Simulation summary

| formula | space group | system | theory | remark | result | measured |
|---|---|---|---|---|---|---|
| RuNiGaAl | P4mm, tetragonal | biaxially strained by -3% in the (001) plane, cell otherwise fixed | PET-OMAD-S (machine-learned potential) | - | total energy per atom referenced to zero strain 31.20 meV atom⁻¹; direction-averaged in-plane stress σ$_{ip}$ (positive for tension) -14.24 GPa | - |
| Ge2N2O | Cmc21 | +1.6% biaxial strain in the (001) plane, other dimensions held | HSE06@PBE | - | calculated direct band gap 4.123 eV | - |
| KScSn$_{2}$O$_{6}$ | Amm2, orthorhombic | - | DFT (r2SCAN) | doubtful: two programs disagree under PBEsol | calculated E$_{g}$ 2.1 eV | - |
| Sc$_{2}$Ge$_{2}$Se$_{5}$ | P$\bar{3}$m1, trigonal | - | DFT (r2SCAN) | - | effective mass of electrons 0.29 m0 | - |
| ScPb$_{2}$NbO$_{6}$ | Amm2, orthorhombic | +2% isotropic strain within the (100) plane | DFT-PBE | - | longest Pb bond length in the first coordination shell 2.454 Å; lattice strain perpendicular to the (100) planes -1.323 % | - |
| LiScS$_{2}$ | R$\bar{3}$m, rhombohedral | -2% isotropic strain within the (0001) plane | DFT (r2SCAN) | - | min. optical phonon freq. at Γ (imag. as negative) 192.7 1/cm | - |
| PbGePBr | Pmn2$_{1}$, orthorhombic | +2% isotropic strain within the (010) plane | DFT (LDA) | - | total energy per atom referenced to zero strain 5.055 meV atom⁻¹; direction-averaged in-plane stress σ$_{ip}$ (positive for tension) 1.643 GPa | - |
| SrAg2Si2 | I4/mmm | +3% biaxial strain in the (001) plane | DFT-PBEsol | - | lattice strain perpendicular to the (001) planes -2.521 % | - |
| vanadium diselenide | - | isolated sheet | DFT (r2SCAN) | - | work function 5.4 eV | - |
| Ti$_{2}$TaPd$_{3}$Ge$_{3}$ | Amm2, orthorhombic | +1.5% isotropic strain within the (100) plane | DFT-PBEsol | - | average DOS within approximately ±0.2 eV of the Fermi level 0.525 states/eV per atom | - |
| IrCo$_{2}$ | P$\bar{3}$m1, trigonal | - | DFT-PBEsol | - | calculated E$_{g}$ 0.0 eV | - |
| vacancy-ordered double perovskite cesium hexachlorotitanate | - | - | DFT-PBE | - | calculated E$_{g}$ 2.3 eV | Cs2TiCl6 (Fm-3m): optical gap = 2.54 eV (film, optical absorption onset) |
| Sc$_{3}$InAlN$_{5}$ | Cm, monoclinic | +3.6% isotropic strain within the (100) plane | DFT-PBEsol | - | direction-averaged hole mass m$_{h}$ (harmonic mean) 0.531 m0 | - |
| OsAgS$_{3}$ | R3c, rhombohedral | -1% isotropic strain within the (0001) plane | DFT-PBE | - | calculated E$_{g}$ 0.0 eV | - |
| CuPt-ordered GaAlAs$_{2}$ | R3m, rhombohedral | - | DFT-PBE | without LO-TO splitting | ω$_{max}$(Γ) 349 1/cm | - |
| titanium sesquioxide | R$\bar{3}$m, rhombohedral | - | B3PW91 | doubtful: the step to a band edge, which was taken from another method's bands, may not hold here | calculated E$_{g}$ 2.4 eV | Ti2O3 (corundum, R-3c): band gap = 0.1 eV (approximate, low-temperature insulating phase) |
| MgZn$_{3}$O$_{4}$ | Cm, monoclinic | 46% unlike-species pairs, Cm ordering | SevenNet-0+D3(BJ) (machine-learned potential) | - | formation energy from the elements -1.8 eV/atom | - |
| MnFeP$_{2}$ | Pmc2$_{1}$, orthorhombic | - | AM05 | doubtful: it includes the strain energy of another functional's geometry | energy relative to the ordered Pmn21 structure 2.087 meV atom⁻¹ | - |
| SnSi$_{3}$Ge$_{4}$ | P$\bar{4}$3m, cubic | +2% isotropic strain within the (001) plane | DFT-PBEsol | - | min. optical phonon freq. at Γ (imag. as negative) 71.37 1/cm | - |
| InGe2N | P63/mmc | - | DFT-PBE | doubtful | average DOS within approximately ±0.2 eV of the Fermi level 0.323 states/eV per atom | - |
| MoZrSe2Te2 | - | sheet | DFT (LDA) | - | net magnetic moment μ 0.0 μB/atom | - |
| TiMoIrAg | Pmm2 | - | DFT-PBE | - | min. optical phonon freq. at Γ (imag. as negative) 77.54 1/cm | - |
| HZO | Pc, monoclinic | +1.6% isotropic strain within the (001) plane | DFT (r2SCAN) | - | longest Zr bond length in the first coordination shell 2.279 Å; lattice strain perpendicular to the (001) planes -1.057 % | - |
| La$_{6}$Ni$_{6}$As$_{17}$ | I$\bar{4}$3m, cubic | - | DFT-PBE | - | largest on-site spin moment 0.000 Bohr magnetons | - |
| Al$_{2}$AsSb | P3m1, trigonal | -2% isotropic strain within the (0001) plane | PET-OMAD-S (machine-learned potential) | - | min. optical phonon freq. at Γ (imag. as negative) 56.15 1/cm | - |
| CuGaBr$_{4}$ | P2/m, monoclinic | - | PBE+D3(BJ) | - | formation energy from the elements -0.7 eV/atom | - |
| Ni$_{3}$Pd | P$\bar{6}$m2, hexagonal | - | MACE-MPA-0 (machine-learned potential) | - | atomic volume 12 Å^3/atom | - |
| Nb$_{2}$AlNi | Pmm2, orthorhombic | P = 8 GPa | DFT-PBEsol | - | lattice constant a 2.746 Å; unit-cell parameter b 4.439 Å; unit cell dimension c 4.754 Å; ρ 7.779 g/cm3; average distance from each atom to its closest neighbor 2.670 Å; average Nb-site bond length (12 nearest neighbors) 2.744 Å | - |
| Rb2AgCrF6 | Fm-3m | -3% uniaxial strain along [110], other dimensions held | DFT-PBE | - | average distance from each atom to its closest neighbor 2.195 Å; d$_{min}$(F–first shell) 1.932 Å; longest F bond length in the first coordination shell 1.937 Å | - |
| AlC | P6$_{3}$/mmc, hexagonal | - | DFT-PBEsol | - | min. optical phonon freq. at Γ (imag. as negative) 149.7 1/cm | - |
| SnAsSe | - | isolated sheet | revPBE | - | VBM depth below vacuum 5.7 eV | - |
| InGa$_{2}$Al$_{3}$P$_{6}$ | Cm, monoclinic | uniaxially strained by +1.6% along [001] | SevenNet-l3i5 (machine-learned potential) | - | atomic volume 22 Å^3/atom | - |